PBEsol gives Ge5 N8 Si1 [Pm, #6] an E_f of -0.4 eV per atom. SevenNet-0 (machine-learned potential) predicts that RuFe2Pt [P4/mmm] (remark: not the ground state) has an E_f of 0.0 eV per atom. PBE predicts that ScCo6Ge6 (scandium cobalt germanide) [P6/mmm, #191] has an E_f of -0.4 eV per atom. LDA predicts that Ge1 In2 O6 Zn1 [P-6m2, #187] (remark: doubtful: it includes the strain energy of another functional's geometry) has an E_f of -1.8 eV per atom. PBE predicts that intermetallic BaInBi [I41md, #109] (remark: doubtful: it includes the strain energy of another functional's geometry) has an E_f of -0.5 eV per atom. r²SCAN gives HgMg3S2Se2 [Pmm2] an E_f of -1.2 eV per atom. MACE-MPA-0 (machine-learned potential) gives LaZn5 [P6/mmm] an E_f of -0.3 eV per atom. Experiment gives it a formation enthalpy of -188.4 kJ/mol (powder, 298 K, solution calorimetry in liquid tin). LDA predicts that intermetallic Nb2FePt3 [R-3m, #166] (remark: not the ground state; doubtful: it includes the strain energy of another functional's geometry) has an E_f of -0.3 eV per atom. PBEsol predicts that C3 Ge1 [P-4m2, #115] has an E_f of 0.8 eV per atom. r2SCAN+rVV10 predicts that Bi1 Ge1 Sb1 Se4 [R3m, #160] has an E_f of -0.3 eV per atom. optB88-vdW gives In2GaSb3 (indium gallium antimonide) [P3m1, #156] (remark: doubtful: it includes the strain energy of another functional's geometry) an E_f of -0.1 eV per atom. PET-OMat-S (machine-learned potential) predicts that YSc2Ga2N5 [R3m] has an E_f of -1.1 eV per atom. PBE+D3 gives H2 P1 Rb5 [P4/mmm, #123] (remark: doubtful: it includes the strain energy of another functional's geometry) an E_f of 0.0 eV per atom. LDA predicts that InAlN2 [P3m1] has an E_f of -0.8 eV per atom. r2SCAN+rVV10 gives laffittite (AgHgAsS3) (remark: doubtful: it includes the strain energy of another functional's geometry) an E_f of -0.2 eV per atom. PBEsol gives Zr5TiN6 [Pmmm] an E_f of -1.9 eV per atom.